Simulation summary

DFT-PBE predicts that Al3As2Sb in I-4m2, tetragonal (under biaxial strain of -1% in the (001) plane) has an energy relative to the unstrained cell of 1.547 meV/atom and a mean in-plane stress, positive in tension of -0.982 GPa.
SevenNet-0 (machine-learned potential) gives Mn2Co3Ni3 in P4mm, tetragonal a volume of 11.2 Å³ per atom.
DFT-PBEsol predicts that In2NP in P-3m1 has a density of states within about 0.2 eV of the Fermi level of 0.382 states/eV per atom.
DFT-r2SCAN gives La2ScAlO6 in P4/mmm (at 2 GPa) a hole mass (harmonic mean over directions) of 0.763 m_e.
MACE-MPA-0 (machine-learned potential) predicts that ScYO3 in R-3c, rhombohedral has a volume of 14.6 Å³ per atom.
DFT-r2SCAN predicts that ScCu2 in I4/mmm has a density of states within about 0.2 eV of the Fermi level of 0.357 states/eV per atom and a mean Fermi velocity of 5.331 10⁵ m/s.
WC gives hexagonal WN in P-6m2, hexagonal (under biaxial strain of +1% in the (0001) plane) a density of states within about 0.2 eV of the Fermi level of 0.507 states/eV per atom, a mean Fermi velocity of 7.086 10⁵ m/s and a mean in-plane stress, positive in tension of 6.212 GPa.
DFT-PBEsol predicts that Ti2Fe4SnC in P4/mmm, tetragonal (P = 8 GPa) has a volume of 11.1 Å³ per atom.
PBE0 predicts that MoWTe4 in C2/m, monoclinic has a calculated band gap of 1.84 eV.
DFT (LDA) predicts that Hg2Ga2Se3Te in P3m1, trigonal (remark: doubtful: it includes the strain energy of another functional's geometry) has a formation energy of -0.20 eV per atom.
PET-OMat-S (machine-learned potential) gives RuNiPt2 in P4/mmm, tetragonal (remark: without LO-TO splitting) a highest zone-center phonon frequency of 207 cm⁻¹.
revTPSS predicts that Lu in Fm-3m, cubic has a density of states within about 0.2 eV of the Fermi level of 1.450 states/eV per atom and a mean Fermi velocity of 3.571 10⁵ m/s.
optB88-vdW predicts that cubic SrVO3 in Pm-3m has a density of states within about 0.4 eV of the Fermi level of 0.319 states/eV per atom.
DFT-PBE predicts that ZnSc2S2Se2 in Cmm2, orthorhombic has a lowest optical phonon at the zone centre (negative if imaginary) of 59.94 cm⁻¹.
MACE-MPA-0 (machine-learned potential) predicts that MnCo7 in Pmm2, orthorhombic has a lowest optical phonon at the zone centre (negative if imaginary) of 93.90 cm⁻¹.
PBE0@PBE gives In3AlN4 in Pm (+1.5% biaxial strain in the (100) plane) a calculated band gap of 1.95 eV.
PBE+D3(BJ) gives CaGa5 in F-43m, cubic a density of states at the Fermi level of 0.596 states/eV per atom.
DFT-PBEsol gives RuBi2FeO6 in C2/m, monoclinic a net magnetic moment of 0.45 μB per atom.
revPBE predicts that Sc2Ru3Ni3C2 in P-4m2, tetragonal has a formation energy of -0.30 eV per atom.
PET-MAD-S 1.6+D3(BJ) (machine-learned potential) gives ZrSnS4 in P2/m, monoclinic (P = 1 GPa) a volume of 22.3 Å³ per atom.
PET-OMAD-S (machine-learned potential) gives SrBaPb2S6 in I-42m, tetragonal (P = 1 GPa) a volume of 27.3 Å³ per atom.
PET-OMat-S (machine-learned potential) predicts that CoPdNi2Ge4 in Pm, monoclinic (under biaxial strain of -1.2% in the (001) plane) has a volume of 14.1 Å³ per atom.
In experiments on AgInTe2 (I-42d) at ambient pressure, the volume is 33.02 Å³/atom (diffraction). PET-MAD-S 1.6 (machine-learned potential) gives AgInTe2 in P-4m2 (at 1 GPa) a volume of 33.2 Å³ per atom.
LDA (VWN) predicts that fluorite-type MgH2 has a density of states within about 0.2 eV of the Fermi level of 0.088 states/eV per atom.